Calculated properties

PBE+U gives Li₅Co₂Mn₅O₁₂ [C2, monoclinic] a lattice constant a of 5.205 Å, a length of lattice vector b of 8.998 Å, a cell length c of 9.865 Å and an interaxial angle β in the conventional cell of 100.5 deg.
PBE predicts that GeTiO₄ [P4̄2₁m, tetragonal] ((001)-plane biaxial strain: +1.6%) has a lattice constant a of 4.624 Å, a cell length c of 5.872 Å, a crystal density of 4.881 g/cc, an average nearest-neighbour interatomic distance of 1.921 Å, a shortest bond length from O to its first coordination sphere of 1.907 Å and a maximum first-shell bond length around oxygen of 2.023 Å.
PBE+U predicts that EuPt₄In₄ [P6₃/mmc, hexagonal] has a lattice constant a of 4.642 Å and a cell length c of 20.66 Å.
r²SCAN predicts that ordered PtGe₀.₂₅Si₀.₇₅ [Cmc2₁, orthorhombic] ((001)-plane biaxial strain: +0.5%) has a lattice constant a of 7.315 Å, a length of lattice vector b of 12.08 Å, a cell length c of 5.625 Å, a crystal density of 12.53 g/cc, an average nearest-neighbour interatomic distance of 2.428 Å and a shortest bond length from Pt to its first coordination sphere of 2.410 Å.
In the lab, HfO2 (phase not stated) shows a density of 10.108 g/cm³ (X-ray diffraction). PBE gives rutile HfO₂ [P4₂/mnm, tetragonal] a lattice constant a of 4.860 Å, a cell length c of 3.224 Å, a crystal density of 9.181 g/cc, an average nearest-neighbour interatomic distance of 2.095 Å, a shortest bond length from O to its first coordination sphere of 2.095 Å and a maximum first-shell bond length around oxygen of 2.098 Å.
PBE gives Nb₆V₃Ni₃C₂ [Imm2, orthorhombic] a lattice constant a of 8.173 Å, a length of lattice vector b of 8.201 Å and a cell length c of 11.60 Å.
Experimentally, SrAlGeH (P3m1) has a = 4.244 Å (powder diffraction). PBEsol gives SrAlGeH [P3m1, trigonal] a lattice constant a of 4.231 Å, a cell length c of 4.842 Å, a crystal density of 4.163 g/cc and an average nearest-neighbour interatomic distance of 2.122 Å.
PBE predicts that YErCoGe2 [C2/m] has a lattice constant a of 10.39 Å, a length of lattice vector b of 4.187 Å, a cell length c of 10.16 Å and an interaxial angle β in the conventional cell of 117.5 deg.
PBEsol gives ordered In₀.₂₅Al₀.₇₅P₀.₅As₀.₅ [Pmm2, orthorhombic] ((010)-plane biaxial strain: -1.5%) a lattice constant a of 3.946 Å, a length of lattice vector b of 4.062 Å, a cell length c of 11.17 Å, a crystal density of 3.780 g/cc, an average nearest-neighbour interatomic distance of 2.408 Å and a shortest bond length from Al to its first coordination sphere of 2.363 Å.
rev-vdW-DF2 gives Pb5Ge3O8 [Cm] (at 1 GPa) a lattice constant a of 5.014 Å, a length of lattice vector b of 4.875 Å, a cell length c of 22.03 Å, a crystal density of 8.522 g/cc, an average nearest-neighbour interatomic distance of 2.063 Å and a mean bond length between the Pb site and its 4 nearest neighbours of 2.434 Å.
In the lab, ZrSiO4 (phase not stated) shows a density of 4.68 g/cm³. PBEsol predicts that ZrSiO₄ [F4̄3m, cubic] has a lattice constant a of 8.252 Å, a crystal density of 2.167 g/cc and an average nearest-neighbour interatomic distance of 1.682 Å.
PBE predicts that Ti3Ru5RhAl3 [P4mm] has a lattice constant a of 3.059 Å, a cell length c of 18.12 Å, a crystal density of 8.157 g/cc, an average nearest-neighbour interatomic distance of 2.609 Å, a shortest bond length from Ti to its first coordination sphere of 2.585 Å and a maximum first-shell bond length around titanium of 3.125 Å.